Calculated properties

Crystal; Symmetry; Case; Functional; Remark; Result; measured
Ga3AsP2; Imm2; -; DFT-r2SCAN; -; "maximum eigenvalue of the hole effective-mass tensor 0.88 mₑ; separation ΔE between the top valence band and the next lower band at the hole band edge 0.05 eV; electron Fermi surface complexity factor 7.1"; -
TmKS2; #166; -; DFT-r2SCAN; 4f levels left out; computed electronic band gap 2.8 eV; -
Rh3TiH; #221; -; DFT-r2SCAN; -; computed electronic band gap 0.0 eV; -
InPt2Sr2; #15; -; DFT-r2SCAN; -; volume 25 A^3/atom; volume 24.86 Å³/atom (diffraction)
Mn2KSbSe; #63; -; r²SCAN+rVV10; -; volume 26 A^3/atom; -
ScAl3O6; P1; -; DFT-r2SCAN; -; formation energy per atom -3.3 eV/atom; -
Cd2HgZrLi2; #123; -; linear response in r²SCAN; -; electron-phonon coupling strength 0.49; -
Ga3Rb; #119; -; DFT-HSE06; -; computed minimum direct band gap 0.78 eV; -
LiGe2BrCl2; #164; -; DFT-HSE06; -; computed electronic band gap 1.1 eV; -
Nb3Th2KO12; #36; window: 120 400; DFT-r2SCAN; -; "dS/dΩ of the strongest Raman line within 120–400 cm⁻¹ 110.7 10⁻⁹ per cm and steradian; total Raman dS/dΩ (non-LO modes, 120–400 cm⁻¹) 1656.2 10⁻⁹ per cm and steradian; area of the dominant Raman band in the 120–400 cm⁻¹ window normalised to the whole-spectrum area 4 %; maximum zone-center phonon frequency without the nonanalytic correction 872 cm-1"; -
chalcopyrite SnMgAs2; -; -; DFT-r2SCAN; -; volume 28 A^3/atom; -
BaSc2Si2O8; R-3; temperature: 300; Boltzmann equation in PET-MAD, on a structure that the potential relaxed and DFT didn't; -; "mean lattice thermal conductivity κL at 300 K (BTE, machine learning potential) 1.96 W/mK; BTE-calculated κ_latt in the direction of easiest heat flow at 300 K (ML interatomic potential) 2.55 W/mK; lattice contribution to the thermal conductivity at 300 K, minimized over direction (Boltzmann equation, ML interatomic potential) 0.78 W/mK; κL,max/κL,min at 300 K (MLIP, BTE) 3.27; κL,avg (300 K, isotopically pure, BTE, MLIP) 1.97 W/mK; average fractional linewidth Γ/ω at T = 300 K from the phonon BTE with an ML potential 4.5 %"; -
B2 PtZr; -; -; r²SCAN, for the best-conducting or the mean polarisation; -; Epl of the lowest plasmon mode (best-conducting or average polarization) 2.68 eV; -
HfCa2S4; #55; -; r²SCAN+rVV10; -; volume 22 A^3/atom; -
Ti2EuSrO5; #123; -; PBEsol, quasi-harmonic to first order; -; "linear thermal expansivity α averaged from 300 K to 1000 K using the PBEsol functional 13.1 10⁻⁶/K; PBEsol coefficient of linear thermal expansion (CLTE) at 300 K, averaged over the three axes 11.5 10⁻⁶/K; average Grüneisen parameter at 300 K (PBEsol) 1.75"; -
Ru2LuSb; #225; -; a learned potential, Reuss's bound at 300 K, on a structure that the potential relaxed and DFT didn't; -; bulk modulus in the Reuss approximation at 300 K computed with a machine-learned force field 180.5 GPa; -
Mg2LaSb2; #164; -; DFT-r2SCAN; -; "phonon-limited resistivity along the most conductive direction at 300 K 43.84 micro-ohm cm; ρ_max/ρ_min over crystal directions 12.59; r2SCAN electron-phonon resistivity at 77 K in the Ziman approximation 13.56 micro-ohm cm; phonon-limited temperature coefficient of resistivity α (r2SCAN, 300 K) 0.34 % per K; Drude mean free time of electrons at 300 K from the r2SCAN functional 7.5 fs; ħω_p (r²SCAN) 3.21 eV"; -
TaBiBa2O6; #87; -; DFT-r2SCAN; -; computed minimum direct band gap 3.05 eV; TaBiBa2O6 (R-3): band gap 3.2 eV (film, 40 nm, optical absorption)
SnGaYb; #194; -; DFT-PBEsol; -; bulk resistivity at room temperature 27 micro-ohm cm; -
GaHgCl4; #2; -; DFT-HSE06; -; computed electronic band gap 3.9 eV; -
Pb2SrI6; #162; -; r²SCAN+rVV10; -; computed minimum direct band gap 3.09 eV; -
GaRhTh; #189; -; r²SCAN+rVV10; -; net spin moment 0.0 μ_B/atom; -
rubidium dimolybdate (Rb2Mo2O7); #14; -; r²SCAN+rVV10; -; formation energy per atom -2.3 eV/atom; -
CuLa2KTeS3; #160; -; DFT-r2SCAN; -; "mass density 4.48 g/cm^3; formation energy ΔEcp relative to the most competing phases 62 meV atom⁻¹; cohesive energy per atom 4.75 eV/atom"; -
Tl2PdLi; #225; -; DFT (LDA); -; spin-fluctuation repulsion μs 0.03; -
Mo2BaP2; #139; -; DFT-r2SCAN; -; formation energy per atom -0.8 eV/atom; -
Al4Zn4YP8; #156; -; DFT-PBEsol; -; fraction of the positive thermal expansion canceled by negative-Grüneisen modes at 300 K (PBEsol) 17 %; -
Rh4RuSr2B4; #69; -; isotropic Eliashberg theory in r²SCAN; -; superconducting critical temperature Tc (isotropic Migdal–Eliashberg, r2SCAN) 8.1 K; -
TaCsB2O6; #38; -; DFT-r2SCAN; -; "mass density 4.90 g/cm^3; formation energy ΔEcp relative to the most competing phases -19 meV atom⁻¹; cohesive energy per atom 6.60 eV/atom"; -
diamond (carbon); -; -; DFT-r2SCAN; -; formation energy per atom 0.1 eV/atom; formation enthalpy 1.85 kJ/mol (diamond, 298.15 K)
Sn7Mg12Sr2; #174; temperature: 300; Boltzmann equation in PET-MAD, on a structure that the potential relaxed and DFT didn't; -; "relative coherence contribution to the lattice thermal conductivity at 300 K (BTE, machine-learned potential) 18 %; fraction of the scattering of heat-carrying phonons arising from four-phonon (4ph) processes at 300 K in a Boltzmann transport calculation with a machine learning interatomic potential (MLIP) 10 %; phonon mean-free-path at a normalised accumulated thermal conductivity of 0.5 at 300 K (Peierls–Boltzmann equation, ML interatomic potential) 14.7 nm; κph(300 K) along a from Boltzmann transport with a machine-learned force field 0.89 W/mK; κL along b at 300 K (BTE, MLIP) 0.89 W/mK; c-axis lattice thermal conductivity at 300 K from the Boltzmann transport equation with a machine-learned potential 1.58 W/mK"; -
BiPb2TlTe4; #65; -; derived from perturbation theory for the dielectric response (r²SCAN); -; "maximum principal refractive index n_max 4.95; ⟨Z*⟩(Tl) 3.01 e"; -